| crystal | symmetry | functional | remark | maximum zone-center phonon frequency (no LO-TO splitting) [1/cm] | expt. |
|---|---|---|---|---|---|
| mercury selenogallate (HgGa₂Se₄) | No. 111 | hybrid DFT (HSE06) | without LO-TO splitting | 268 | - |
| B20 NiSi | P213 | DFT (r2SCAN) | without LO-TO splitting | 388 | NiSi (Pnma): highest zone-centre phonon = 398 cm⁻¹ (film, Raman scattering at room temperature) |